crystal & space group & case & method & remark & result & experimental value \\
\hline
Hf3Ge2 & P4/mbm & - & DFT (PBE) & - & DOS near E$_F$ (about ±0.2 eV) 0.695 states/eV per atom & - \\
HfSe$_2$Te$_2$Ti & - & two-dimensional (2D) nanosheet, isotropic in-plane strain of -1% & DFT (PBE) & - & DOS near E$_F$ (about ±0.2 eV) 0.324 states/eV per atom; E(ε) − E(0) 1.675 meV atom⁻¹; mean in-plane 2D stress (positive = tensile) -0.632 N/m & - \\
2H-barium cobaltate & - & - & WC & - & DOS near E$_F$ (about ±0.2 eV) 0.457 states/eV per atom; spin polarization near the Fermi level -94.01 %; max. atomic spin moment m$_s$ 0.777 μB & ordered moment 0.53 μB (for Co, by neutron diffraction, on a powder) \\
NaLiGe$_2$ (sodium lithium germanide) & Imm2 & - & DFT (LDA) & - & DOS near E$_F$ (about ±0.2 eV) 0.138 states/eV per atom & - \\
PdSnSb$_2$ (palladium tin antimonide) & R3m & - & DFT (LDA) & - & DOS near E$_F$ (about ±0.2 eV) 0.420 states/eV per atom; Fermi velocity averaged over the Fermi surface 6.978 10⁵ m/s & - \\
Ag-Cu-In-Sn compound Ag$_2$Cu$_3$InSn$_2$ & Pm & +2% biaxial strain parallel to (100) & TPSS & - & DOS near E$_F$ (about ±0.2 eV) 0.329 states/eV per atom & - \\
CGeSn$_2$ & P3m1 & - & WC & - & DOS near E$_F$ (about ±0.2 eV) 0.268 states/eV per atom; Fermi velocity averaged over the Fermi surface 4.471 10⁵ m/s & - \\
CCrNTi & R3m & - & DFT (PBEsol) & - & DOS near E$_F$ (about ±0.2 eV) 0.694 states/eV per atom; Fermi velocity averaged over the Fermi surface 2.597 10⁵ m/s; spin polarization near the Fermi level 44.18 %; max. atomic spin moment m$_s$ 1.675 μB & - \\
SnGe & P63mc & +2.4% uniaxial strain along [0001] & DFT (LDA) & - & DOS near E$_F$ (about ±0.2 eV) 0.043 states/eV per atom; E(ε) − E(0) 5.650 meV atom⁻¹; stress along the uniaxial loading direction (positive for tension) 2.682 GPa & - \\
dinickel silicide & P6$_3$/mmc & lattice parameters set to Ni$_2$Ge values & DFT (r2SCAN) & - & DOS near E$_F$ (about ±0.2 eV) 0.585 states/eV per atom; max. atomic spin moment m$_s$ 0.000 μB & - \\
1T-TiTe2 & P-3m1 & - & DFT (LDA) & - & DOS near E$_F$ (about ±0.2 eV) 0.481 states/eV per atom; Fermi velocity averaged over the Fermi surface 4.612 10⁵ m/s & - \\
Ru6Ge2Si & P-6 & on the lattice of Pd6Ge2Si & DFT (PBE) & - & DOS near E$_F$ (about ±0.2 eV) 1.496 states/eV per atom; max. atomic spin moment m$_s$ 0.001 μB; spin polarization near the Fermi level -14.86 % & - \\
Ca$_3$Zr$_3$Sn$_2$C$_2$ (calcium zirconium tin carbide) & P$\bar{4}$m2 & +1% biaxial strain parallel to (100) & AM05 & - & DOS near E$_F$ (about ±0.2 eV) 0.517 states/eV per atom & - \\
HfTa$_2$MoC$_4$ (hafnium tantalum molybdenum carbide) & R3m & - & DFT (PBEsol) & - & DOS near E$_F$ (about ±0.2 eV) 0.313 states/eV per atom & - \\
Sr2RuNbO6 & P4/mmm & - & LAK & - & DOS near E$_F$ (about ±0.2 eV) 0.127 states/eV per atom; spin polarization near the Fermi level -98.64 %; max. atomic spin moment m$_s$ 0.796 μB & - \\
Co-Cu compound CoCu & P6$_3$/mmc & - & DFT (r2SCAN) & - & DOS near E$_F$ (about ±0.2 eV) 0.518 states/eV per atom; Fermi velocity averaged over the Fermi surface 5.307 10⁵ m/s; spin polarization near the Fermi level -46.23 %; max. atomic spin moment m$_s$ 1.908 μB & - \\
Mn$_2$Ni$_4$HgGe (manganese nickel mercury germanide) & R$\bar{3}$m & - & DFT (LDA) & - & DOS near E$_F$ (about ±0.2 eV) 0.655 states/eV per atom; spin polarization near the Fermi level -18.46 %; max. atomic spin moment m$_s$ 3.107 μB & - \\
S$_2$Se$_2$SnTi & P2/m & - & DFT (PBEsol) & - & DOS near E$_F$ (about ±0.2 eV) 0.259 states/eV per atom & - \\
BiRuO$_3$ (bismuth ruthenium oxide) & R3c & -1.2% strain applied along the [0001] axis & DFT (PBE) & - & DOS near E$_F$ (about ±0.2 eV) 0.631 states/eV per atom & - \\
PdNi$_3$Ge$_4$ (palladium nickel germanide) & Pm & -0.75% strain applied along the [001] axis & DFT (PBE) & - & DOS near E$_F$ (about ±0.2 eV) 0.324 states/eV per atom; E(ε) − E(0) 0.264 meV atom⁻¹; stress along the uniaxial loading direction (positive for tension) -0.836 GPa & - \\
FeNi & P-6m2 & - & DFT (PBE) & - & DOS near E$_F$ (about ±0.2 eV) 0.862 states/eV per atom; Fermi velocity averaged over the Fermi surface 3.301 10⁵ m/s; spin polarization near the Fermi level -56.27 %; max. atomic spin moment m$_s$ 2.524 μB & FeNi (alloy, Fm-3m): ordered moment 2.6 μB (for Fe, neutron diffuse scattering) \\
Al-Cu compound AlCu & R$\bar{3}$m & - & revTPSS & - & DOS near E$_F$ (about ±0.2 eV) 0.305 states/eV per atom; Fermi velocity averaged over the Fermi surface 9.527 10⁵ m/s & - \\
rutile-type iridium dioxide & - & +2% biaxial strain parallel to (110) & optB88-vdW & - & DOS near E$_F$ (about ±0.2 eV) 0.521 states/eV per atom & - \\
GePt$_3$Si$_3$Zr & Pm & -2% biaxial strain parallel to (001) & DFT (PBEsol) & - & DOS near E$_F$ (about ±0.2 eV) 0.468 states/eV per atom; E(ε) − E(0) 8.017 meV atom⁻¹; avg. in-plane stress (+ = tension) -4.140 GPa & - \\
rock-salt NbC & Fm-3m & on the lattice of NbN & WC & - & DOS near E$_F$ (about ±0.2 eV) 0.353 states/eV per atom; Fermi velocity averaged over the Fermi surface 8.326 10⁵ m/s & - \\
CeHf$_3$Si$_4$ (cerium hafnium silicide) & Pm & - & WC & doubtful & DOS near E$_F$ (about ±0.2 eV) 0.665 states/eV per atom & - \\
PbGe$_7$ (lead germanide) & P3m1 & [0001] axis strained by +2%, remaining dimensions unchanged & AM05+SOC & - & DOS near E$_F$ (about ±0.2 eV) 0.158 states/eV per atom & - \\
MnCoS2 & R-3m & -2% uniaxial strain along [0001] & DFT (PBEsol) & - & DOS near E$_F$ (about ±0.2 eV) 0.720 states/eV per atom; Fermi velocity averaged over the Fermi surface 3.254 10⁵ m/s; spin polarization near the Fermi level -42.87 %; max. atomic spin moment m$_s$ 3.733 μB; E(ε) − E(0) 1.866 meV atom⁻¹; stress along the uniaxial loading direction (positive for tension) -2.077 GPa & - \\
WNbS2Se2 & P3m1 & +2.4% biaxial strain in the (0001) plane, other dimensions held & PBE+D3(BJ) & - & DOS near E$_F$ (about ±0.2 eV) 0.490 states/eV per atom & - \\
C$_4$Pb$_4$PtSn & P3m1 & - & DFT (PBE) & - & DOS near E$_F$ (about ±0.2 eV) 0.461 states/eV per atom & - \\
Ni$_4$AlSi (nickel aluminum silicide) & P$\bar{6}$m2 & - & LDA (VWN) & - & DOS near E$_F$ (about ±0.2 eV) 0.539 states/eV per atom & - \\
ε-dititanium nitride & - & - & r2SCAN+rVV10 & - & DOS near E$_F$ (about ±0.2 eV) 0.442 states/eV per atom & - \\